Crystal & Space group & Case & Theory & Remark & Result & observed \\
\hline
fluorite-type lutetium dihydride & Fm-3m, no. 225 & -1% biaxial strain parallel to (111) & DFT (PBEsol) & - & volume per atom 10.0 Å³ per atom & unstrained LuH2 (Fm-3m): volume = 10.62 Å³/atom (diffraction) \\
ordered Mg$_{0.25}$Cd$_{0.25}$Zn$_{0.5}$O & P3m1, no. 156 & P3m1 site ordering, fraction of unlike pairs = 10% & DFT-LDA & - & energy difference ΔE with respect to the P3m1 arrangement having 20% dissimilar-atom pairs 2.114 meV/atom & - \\
Hf$_5$ZrCN$_5$ & Cm, no. 8 & - & r2SCAN meta-GGA & - & formation enthalpy -1.80 eV per atom & - \\
WCrO$_6$ & P4/mmm, no. 123 & - & SCAN & doubtful: it includes the strain energy of another functional's geometry & formation enthalpy -1.70 eV per atom & - \\